Calculated properties

Calculations on substitutional N on the S site in wurtzite-stannite SnZnCu₂S₄ (site 2a at 0 0.67 0.38) with r²SCAN with HSE06 band edges (remark: further charges may be stable) yield a no-phonon line energy for electron trapping by the defect in charge state 0 of 0.75 eV, a Franck–Condon relaxation energy on electron trapping by the 0 charge state of 0.12 eV, a PL peak position for radiative electron capture by the 0 charge state of 0.64 eV and a full width at half maximum of the emission band at room temperature for electron capture at charge 0 of 0.18 eV.

With DFT-r2SCAN, we obtain for a (011̄5) slab of 3R delafossite CuYO₂ (half a layer of YO₂ termination above Cu) an outward relaxation of surface Y atoms relative to the slab center of -0.28 Å.

Calculations on a (100) slab of B2 AgMg [Pm3̄m, no. 221] (half a layer of Ag termination above Mg) with DFT-r2SCAN yield a surface energy γ of 1.22 J/m^2.

With DFT-HSE06, we obtain for N on S's site in MgCd4S5 [I-4] (site 8g at 0.1 0.81 0.76) (remark: further charges may be stable) a double donor level (2+/+) above Ev of 0.47 eV, a double donor level (2+/+) below Ec of 2.12 eV, a transition level (+/-) above Ev of 0.75 eV and a transition level (+/-) below Ec of 1.83 eV.

Calculations on a (201) slab of Rh₅Ti₃ [Pbam, no. 55] (TiRh termination above Rh) with DFT-r2SCAN yield a surface energy γ of 2.26 J/m^2.

Calculations on the (001) surface of ThSi [Pnma] (ending in ThSi over ThSi) with DFT-r2SCAN yield a work function of 3.11 eV.

Calculations on a (101̄1) slab of CoMgSrF₆ [P3̄1c, no. 163] (F termination above F and Co and, on the other side, F termination above F and Mg) with r²SCAN+U yield an average surface energy of 0.76 J/m^2, an offset of occupied surface levels above the VB edge of 0.24 eV, an unoccupied surface-state position below the conduction band edge of 0.70 eV and a mean surface stress (fxx + fyy)/2 (tension positive) of 0.4 N/m.

Calculations on substitutional Li on the Sr site in double perovskite YSr₂SbO₆ with r²SCAN with HSE06 band edges yield an unpaired-electron count n_unp at a net charge of +1 of 0.00, an unpaired-electron count n_unp at a net charge of 0 of 1 and an unpaired-electron count n_unp at a net charge of -1 of 0.00.

With DFT-r2SCAN, we obtain for the (112) surface of Zr3GeO8 [I-42m] (ending in 2 O over O, from the bulk band edges) a CBM depth below vacuum of 3.70 eV.

With DFT-r2SCAN, we obtain for a random solid solution of Mn₀.₁₄₃Mg₁.₈₅₇Si [Fm3̄m, no. 225] a mean separation between nearest-neighbor magnesium and silicon atoms of 2.74 Å and a mean separation between nearest-neighbor manganese and silicon atoms of 2.67 Å.

Calculations on substitutional N on the O site in anatase (TiO₂) with DFT-HSE06 yield a transition level (5+/-) above Ev of 2.12 eV and a transition level (5+/-) below Ec of 1.53 eV.

Calculations on β-NbBiO₄ with DFT-r2SCAN yield a volume of 13.8 Å^3/atom. In the lab, it shows a volume of 13.55 Å³/atom (diffraction).